We ran HSE06@PBE on Hf₂ZrO₆ (space group P3̄m1, trigonal) and found that its calculated lowest direct band-gap energy E_dir is 5.634 eV.
We ran DFT (PBE) on CdInAlO₄ (space group Imma, orthorhombic) (+2.25% shear strain between [001] and [100]) and found that its calculated lowest direct band-gap energy E_dir is 1.413 eV.
We ran DFT (PBE) on Cs₂S₃ (space group Cmc2₁, orthorhombic) and found that its calculated lowest direct band-gap energy E_dir is 1.442 eV.
When a freestanding sheet of ordered Ta₀.₅Nb₀.₅SeSI₂ (+3% uniaxial strain in its plane, at right angles to a shortest lattice vector) is calculated with DFT (PBEsol), the calculated lowest direct band-gap energy E_dir is 1.420 eV.
We ran HSE06 hybrid DFT on a sheet of InSe (+1% biaxial strain in its plane) and found that its calculated lowest direct band-gap energy E_dir is 2.034 eV.
We ran GW (G0W0 from PBE) on ordered Ga₀.₅Al₀.₅N (space group R3m, rhombohedral) (+6.75% shear strain between [11-20] and [1-100]) and found that its calculated lowest direct band-gap energy E_dir is 3.771 eV.
We ran LAK on SnGe₂O₆ (space group C222, orthorhombic) and found that its calculated lowest direct band-gap energy E_dir is 3.271 eV.
We ran AM05 on ScCu₂InO₄ (space group P3̄m1, trigonal) and found that its calculated lowest direct band-gap energy E_dir is 1.092 eV.
We ran PBE+D3(BJ) on AuPAsBr (space group R3m) (remark: doubtful: the gap is so narrow that the bands may be crossed or inverted) and found that its calculated lowest direct band-gap energy E_dir is 0.380 eV.
We ran HSE06 hybrid DFT on GaAl₂As₃ (space group Imm2, orthorhombic) and found that its calculated lowest direct band-gap energy E_dir is 2.265 eV.
When RbCa₄AsO₃ (space group P6̄m2, hexagonal) is calculated with HSE06@PBE, the calculated lowest direct band-gap energy E_dir is 2.405 eV.
We ran GW (G0W0 from PBE) on SrHfO3 (space group R3m) (at 10 GPa) and found that its calculated lowest direct band-gap energy E_dir is 5.934 eV. In experiments on SrHfO3 (Pnma), the band gap is 6.1 eV (film, spectroscopic ellipsometry).